* GeS2 (germanium disulfide) in Ibam, under biaxial strain of +2.4% in the (001) plane, other dimensions fixed: DFT (LDA) calculated direct gap Eg,dir 1.839 eV
* Ga5P2As3 in R3m: PBE+D3(BJ) electron effective mass m* 0.07 m_e
* PtNi3Si4 in Pm: PET-OMat-S (machine-learned potential) volume 13 Å³ per atom
* Hf4SnGeSi2O16 in P-4m2, uniaxially strained by -1.6% along [001]: DFT-PBEsol volume 11 Å³ per atom
* TiMo3C4 in P3m1: PET-OMat-S (machine-learned potential) (remark: without LO-TO splitting) ω_max(Γ) 672 cm⁻¹
* TaWC2 in R-3m, -4.5% (10-10) biaxial strain: DFT-PBE relative change in the (10-10) interplanar spacing 4.045 %
* kalsilite (KAlSiO4) in P63: DFT-r2SCAN direction-averaged hole mass mh (harmonic mean) 1.999 m_e
* Cd5S2Se2Te in I-4m2: r²SCANh calculated VBM–CBM gap 1.5 eV
* MgZn in P63/mmc, uniaxially strained by -1.2% along [0001]: DFT-PBE volume 18 Å³ per atom
* Mn3InC in Pm-3m, on the lattice of Ti3InC: DFT-PBEsol magnetic moment 1.9 μ_B/atom
* HfZrSiGe in Pm: r²SCAN+rVV10 electronic DOS in a window of about ±0.2 eV centered on the Fermi energy 0.291 states/eV per atom
* Ca2PI in R-3m, uniaxially strained by +1.2% along [11-20]: DFT-PBE average Poisson strain -0.281 %
* TiSiO4 in P2: DFT-PBE (remark: doubtful) direction-averaged hole mass mh (harmonic mean) 2.977 m_e
* HfTiN in Cmmm, uniaxially strained by -2.4% along [010]: DFT-PBEsol a 6.994 Å, unit-cell edge length b 7.293 Å, c-axis length 3.139 Å, density ρ 9.973 g cm⁻³, average nearest-neighbor distance 2.111 Å, minimum distance from Ti to its nearest neighbors 2.100 Å
* β-silicon nitride in P63/m, +0.8% (11-20) biaxial strain: GFN1-xTB (tight binding) volume 11 Å³ per atom; vs observed: unstrained Si3N4 (P63/m): volume 10.39 Å³/atom (150 K, diffraction)
* PbHgSeTe in R3m, at 1 GPa: DFT-r2SCAN a 4.348 Å, c-axis length 20.82 Å, density ρ 8.980 g cm⁻³, average nearest-neighbor distance 2.991 Å, minimum distance from Hg to its nearest neighbors 2.981 Å, maximum distance from Hg to its first-shell neighbors 2.995 Å
* FeCo2Te4 in C2/m, at 10 GPa: DFT-PBE a 11.98 Å, unit-cell edge length b 3.780 Å, c-axis length 6.450 Å, density ρ 9.034 g cm⁻³, average nearest-neighbor distance 2.489 Å, minimum distance from Te to its nearest neighbors 2.473 Å
* SnHfO4 in Pnc2, cell parameters taken from SnGeO4: DFT-PBEsol (remark: without LO-TO splitting) ω_max(Γ) 868 cm⁻¹
* Sb2S3 (antimony trisulfide), two-dimensional structure, biaxially strained in plane by -0.5%: DFT-PBEsol energy relative to the unstrained structure 0.443 meV per atom, avg. in-plane σ2D (tension > 0) -0.527 N/m
* TiGeO4 in Cmmm: DFT-PBE volume 10 Å³ per atom
* Sr2HfZrO6 in P21/c, under biaxial strain of +2.4% in the (001) plane, other dimensions fixed: DFT-r2SCAN electron effective mass m* 0.66 m_e
* Ta2O5 in Cmmm: AM05 calculated direct gap Eg,dir 2.703 eV; vs observed: Ta2O5 (Amm2): band gap 4.0 eV (powder, diffuse reflectance)
* Li2Ge2O5 (lithium digermanate) in Ccc2, cell parameters taken from Li2Si2O5: HSE06@PBE calculated VBM–CBM gap 5.5 eV
* Sc5Al2N7 in R-3m, uniaxial ε_[0001] = +2%, ε⊥ = 0: DFT-PBE calculated VBM–CBM gap 0.4 eV
* SnHf3O4H6 in Fm-3m, at 12 GPa: DFT-PBEsol volume 9 Å³ per atom
* In2Ga2SSe3, two-dimensional structure, biaxially strained in plane by -1.5%: DFT-PBE (remark: doubtful) VBM depth below vacuum 5.9 eV
* LuOs2Si2 in I4/mmm: DFT-PBE electronic DOS in a window of about ±0.2 eV centered on the Fermi energy 0.581 states/eV per atom
* MgCu5O6 in P3m1: DFT-PBE a 3.205 Å, c-axis length 15.89 Å, density ρ 5.146 g cm⁻³, average nearest-neighbor distance 1.955 Å
* MoRu2Al in Fm-3m: DFT-PBE electronic DOS in a window of about ±0.2 eV centered on the Fermi energy 0.968 states/eV per atom, average band velocity magnitude at EF 2.390 10⁵ m/s, Hill shear modulus 85.49 GPa, VRH Young's modulus 229.5 GPa, elastic constant C11 321.5 GPa, elastic constant C12 203.3 GPa
* Ni2In3 in P-3m1: DFT (LDA) formation energy per atom -0.2 eV per atom; vs observed: formation enthalpy -103.6 kJ/mol (298.15 K, experimental value quoted from Schmid)
* hcp zinc, at 4 GPa: DFT-PBEsol electronic DOS in a window of about ±0.2 eV centered on the Fermi energy 0.175 states/eV per atom, average band velocity magnitude at EF 14.65 10⁵ m/s, melting temperature 829.9 K; vs observed: Zn (P63/mmc) at ambient pressure: melting point 693 K (commercially pure)
* cubic zirconium nitride: MACE-MPA-0 (machine-learned potential) (remark: without LO-TO splitting) ω_max(Γ) 413 cm⁻¹